Calculated properties

DFT-PBEsol gives trigonal RaAlO$_{6}$I in #149 an average volume per atom of 14.9 A^3/atom. DFT-PBEsol gives trigonal SrMg$_{2}$As$_{2}$ in #164 (uniaxial [0001] strain of +3%) an average volume per atom of 25.1 A^3/atom. Experiment gives AgInTe2 (I-42d) a volume of 33.02 Å³/atom (diffraction). DFT-PBEsol predicts that tetragonal silver indium telluride in #115 has an average volume per atom of 33.0 A^3/atom. DFT-HSE06 predicts that orthorhombic W$_{3}$MoRu$_{2}$ in #65 has an average volume per atom of 15.0 A^3/atom.